Computed values

With rigid-ion Morse (force field), we obtain for cubic SrTiO3 [Pm-3m] (at 4.5 GPa) a volume per atom of 11.8 A^3/atom. In experiments on SrTiO3 (Pm-3m) at ambient pressure, the volume is 11.91 Å³/atom (diffraction).
Calculations on monoclinic HfZr2TaSe8 [C2/m, No. 12] (+2.4% shear, axes [001] and [010]) with r²SCAN+D3(BJ) (remark: doubtful) yield a N(E) within ~0.4 eV of E_F of 0.251 states/eV per atom.
With r²SCAN+rVV10, we obtain for hexagonal AlPN2 [P-6m2, No. 187] a N(E) within ~0.2 eV of E_F of 0.366 states/eV per atom and a mean Fermi velocity ⟨v_F⟩ of 5.158 10⁵ m/s.
Calculations on cubic Ta4Ge3C [P-43m, No. 215] with DFT-LDA yield a D_calc of 9.763 g cm⁻³, a nearest-neighbor distance averaged over all atoms of 2.201 angstrom, an a of 5.454 angstrom and an average Ta-site bond length (first coordination sphere) of 2.024 angstrom.
Calculations on monoclinic Ni3Cu3Sn2 [Pm, No. 6] with GGA-PBE yield an enthalpy of formation of -0.08 eV per atom.
With DFT-LDA, we obtain for trigonal CrTiZrN3 [P3m1, No. 156] a net magnetization of 0.35 μB per atom.
With DFT-LDA, we obtain for tetragonal Pt2NiCu9 [P4/mmm, No. 123] (-3% (110) biaxial strain, out-of-plane dimension fixed) an E_strain of 34.36 meV per atom and an average in-plane stress (tensile positive) of -16.88 GPa.
With GGA-PBE, we obtain for trigonal Ta2WMo2C5 [P3m1, No. 156] (ε_biax = +2% in the (0001) plane) a N(E) within ~0.2 eV of E_F of 0.415 states/eV per atom.